Computed values

| compound | symmetry | system | observed | method | remark | result |
|---|---|---|---|---|---|---|
| kesterite Cu2ZnSnSe4 | I-4 | - | thermal conductivity = 3.75 W/(m K) (at slightly above 300 K, on a pressed powder), thermal conductivity = 3.2 W/(m K) | DFT-r2SCAN | without scattering by electrons | lattice thermal conductivity along a at 300 K by the Boltzmann equation in r2SCAN 7.14 W/(m K); lattice thermal conductivity along b at 300 K by the Boltzmann equation in r2SCAN 7.14 W/(m K); lattice thermal conductivity along c at 300 K by the Boltzmann equation in r2SCAN 7.48 W/(m K); mean lattice thermal conductivity with one isotope of each element at 300 K by the Boltzmann equation in r2SCAN 7.32 W/(m K); lattice thermal conductivity in its best direction at 300 K by the Boltzmann equation in r2SCAN 7.48 W/(m K) |
| hexagonal Au2InGa2 | P63/mmc | - | - | r²SCAN+rVV10 | - | volume 19.8 Å³ per atom |
| monoclinic bismuth telluride | C2/m | - | - | HSE06 with spin-orbit coupling | - | inversion energy by HSE06 (negative if inverted) 0.26 eV; band gap by HSE06 with spin-orbit coupling 0.00 eV; topological band gap by HSE06 0.00 eV |
| monoclinic Ag3P11 | Cm | - | - | DFT-r2SCAN | - | calculated band gap 0.97 eV |
| hexagonal MoIr3 | P63/mmc | - | - | DFT-r2SCAN | - | density 19.43 g/cm³; energy above competing phases -68 meV/atom; cohesive energy 7.09 eV/atom; states at Fermi level 0.53 per eV per atom |
| orthorhombic YAgIn2 | Cmcm | (041) surface | - | DFT-r2SCAN | - | work function 3.92 eV |
| rhombohedral TmTa2Fe9 | R-3m | - | - | r²SCAN, for the best-conducting or the mean polarisation | above a zero of ε1 at 0.59 eV that is too damped to count | energy of the lowest plasmon for the best-conducting or the mean polarisation 17.86 eV |
| orthorhombic KAgCd | Imm2 | - | - | DFT-r2SCAN | - | logarithmic mean energy of the phonons that couple in r2SCAN 7.2 meV; product of λ and the phonons' mean square energy in r2SCAN 23 meV² |
| CaAl4O7 | C2/c | - | volume = 12.42 Å³/atom (295 K, diffraction) | DFT-r2SCAN | - | volume 12.4 Å³ per atom |
| rhombohedral Zr2CO | R-3m | - | - | DFT-r2SCAN | - | calculated band gap 0.00 eV |
| monoclinic Na3HfTaSi3O12 | Cc | - | - | DFT-HSE06 | - | calculated least direct gap 5.77 eV; calculated band gap with spin-orbit coupling 5.66 eV; density 4.38 g/cm³; energy above competing phases 17 meV/atom |
| orthorhombic NbFeGe | Ima2 | non-spin-polarized | - | r²SCAN+rVV10 | - | density 8.82 g/cm³; cohesive energy 5.45 eV/atom; states at Fermi level 0.688 per eV per atom |
| hexagonal InTi3N2 | P63/mmc | - | - | anisotropic Eliashberg theory in r²SCAN | - | superconducting temperature by anisotropic Eliashberg theory in r2SCAN 8.2 K |
| Sb2Te2S | R-3m | - | - | r²SCAN+D4 | - | density 5.84 g/cm³; energy above competing phases 3 meV/atom |
| tetragonal Ga2SiS | I-42d | - | - | DD-RSH-CAM with spin-orbit coupling | - | calculated excess of the least direct gap over the band gap by DD-RSH-CAM 0.19 eV |
| trigonal Ba2La3Ti3NbO15 | P3c1 | - | - | DFT-r2SCAN | - | shear modulus 64 GPa; Young's modulus 167 GPa |
| cubic Ge3P4 | P-43m | - | - | r²SCANh | - | volume 20.4 Å³ per atom |
| orthorhombic zinc germanate | Imma | - | - | Boltzmann equation in the hybrid HSE06 | - | share of the lattice thermal conductivity that is tunnelling between modes at 300 K by the Boltzmann equation in HSE06 4.00 %; ratio of the best direction's lattice thermal conductivity to the worst's at 300 K by the Boltzmann equation in HSE06 1.23; lattice thermal conductivity in its worst direction at 300 K by the Boltzmann equation in HSE06 11.33 W/(m K); mean width of the phonons, as a share of their frequency, at 300 K by the Boltzmann equation in HSE06 2.10 %; mean lattice thermal conductivity at 300 K by the Boltzmann equation in HSE06 12.24 W/(m K); mean lattice thermal conductivity in HSE06 at 300 K in grains of 20 nm 3.99 W/(m K) |
| orthorhombic Hf2ZrAlN | Cmcm | - | - | Ziman's formula (on r²SCAN's electron-phonon coupling, with PBEsol's spin-orbit correction) | - | rise of the phonon-limited resistivity with temperature at 300 K in r2SCAN, with any correction for spin-orbit coupling 0.385 % per K |
| triclinic CaAl2Ge2O8 | P-1 | - | - | r²SCAN+rVV10 | - | net magnetic moment 0.00 μB per atom |
| Ge2TeSe | R3m | - | - | DFT-HSE06 | - | calculated band gap 0.76 eV |
| Ca3Mg4In4 | Immm | (110) surface | - | DFT-r2SCAN | - | work function 3.22 eV |
| orthorhombic K2TeS2 | Cmc21 | - | - | DFT-r2SCAN | - | electronic permittivity by r2SCAN 5.71 |
| AlB2-type yttrium diboride | - | - | - | DFT-r2SCAN | - | least plasma energy over polarisations 4.80 eV; ratio of the second-greatest to the greatest of the three principal plasma energies 1; share of sunlight that a flat surface absorbs 54 %; transmittance of daylight through a film 10 nm thick 48 %; plasmonic quality −ε1/ε2 at 633 nm 0.00; reflectance at 633 nm 36 % |